Simulation summary

TPSS predicts that NdVO3 (space group Pm-3m) (remark: doubtful) has a mean atomic volume of 11.5 Å^3/atom. Experimentally, it has a volume of 11.77 Å³/atom (diffraction).

LDA gives Pt2NiCd (space group C2/m) (-0.5% biaxial strain in the (010) plane) a mean atomic volume of 14.4 Å^3/atom.

SevenNet-0 (machine-learned potential) gives MgCuZn2O4 (space group P-42m) a mean atomic volume of 12.3 Å^3/atom.

r²SCAN gives TaNbMo4P6 (space group No. 8) ((100)-plane biaxial strain: -1.5%) a mean atomic volume of 14.6 Å^3/atom.

PET-OMat-S (machine-learned potential) predicts that WCoNiSi6 (space group No. 156) (at p = 2.5 GPa) has a mean atomic volume of 13.8 Å^3/atom.

PBEsol predicts that CaAgZn (space group No. 12) ((001)-plane biaxial strain: +1.5%) has a mean atomic volume of 21.5 Å^3/atom.

rev-vdW-DF2 gives Ga2InB3Sb6 (space group No. 156) a mean atomic volume of 21.9 Å^3/atom.

PET-MAD-S 1.6 (machine-learned potential) gives CuIn2 (space group No. 164) a mean atomic volume of 20.3 Å^3/atom.

PET-OMAD-S+D3(BJ) (machine-learned potential) gives Bi8Te9 (space group No. 166) ((0001)-plane biaxial strain: -2%) a mean atomic volume of 31.1 Å^3/atom. As measured, unstrained Bi8Te9 (R-3m) has a volume of 34.02 Å³/atom (diffraction).

PET-OMAD-S (machine-learned potential) gives Cd6S3SeTe2 (space group No. 156) a mean atomic volume of 28.3 Å^3/atom.

AM05 gives Be2TaScSi2 (space group No. 164) (at p = 4 GPa) a mean atomic volume of 13.0 Å^3/atom.

r2SCAN+rVV10 gives CuSnO2 (space group No. 99) (remark: doubtful: it relaxed to a cell whose proportions differ from the given one's by over 8%) a mean atomic volume of 15.8 Å^3/atom.

PET-MAD-S 1.6 (machine-learned potential) predicts that GaBP2 (space group No. 156) has a mean atomic volume of 15.7 Å^3/atom.

PBE predicts that In (space group Im-3m) (-2% uniaxial strain along [111]) has a mean atomic volume of 27.2 Å^3/atom. In experiments on unstrained In (I4/mmm), the volume is 25.49 Å³/atom (diffraction).

PBEsol gives Nb6CN2 (space group No. 149) a mean atomic volume of 13.3 Å^3/atom.

LDA gives titanium disulphide (space group No. 164) ((0001)-plane biaxial strain: +1%) a mean atomic volume of 17.7 Å^3/atom. As measured, unstrained TiS2 (P-3m1) has a volume of 19.14 Å³/atom (diffraction).

WC gives BaGaGeH (space group No. 156) ((11-20)-plane biaxial strain: +4.5%) a mean atomic volume of 22.2 Å^3/atom.

PBEsol predicts that germanium(IV) oxide (space group No. 56) has a mean atomic volume of 16.4 Å^3/atom. Experiment gives GeO2 (P42/mnm) a volume of 9.26 Å³/atom (diffraction).

PBEsol gives FeCoPdNi (space group No. 47) a mean atomic volume of 11.8 Å^3/atom.

PBE gives CoNiO2 (space group R-3m) (-1.2% biaxial strain in the (11-20) plane) a mean atomic volume of 9.2 Å^3/atom.

PBEsol gives Hf2Ni (space group No. 140) a mean atomic volume of 17.2 Å^3/atom. In the lab, it shows a volume of 17.95 Å³/atom (diffraction).

PBEsol gives Ag2ZnC4N4S4 (space group No. 15) (+1.5% [100] uniaxial strain) a mean atomic volume of 20.1 Å^3/atom. In experiments on unstrained Ag2ZnC4N4S4 (C2/c), the volume is 19.50 Å³/atom (178 K, diffraction).

AM05+U predicts that hafnium(IV) oxide (space group No. 152) has a mean atomic volume of 24.3 Å^3/atom. Experiment gives HfO2 (P21/c) a volume of 11.53 Å³/atom (diffraction).

r2SCAN+rVV10 predicts that hexagonal tungsten silicide (space group No. 180) ((11-20)-plane biaxial strain: -1%) has a mean atomic volume of 13.1 Å^3/atom. Measurements on unstrained WSi2 (I4/mmm) find a volume of 13.48 Å³/atom (diffraction).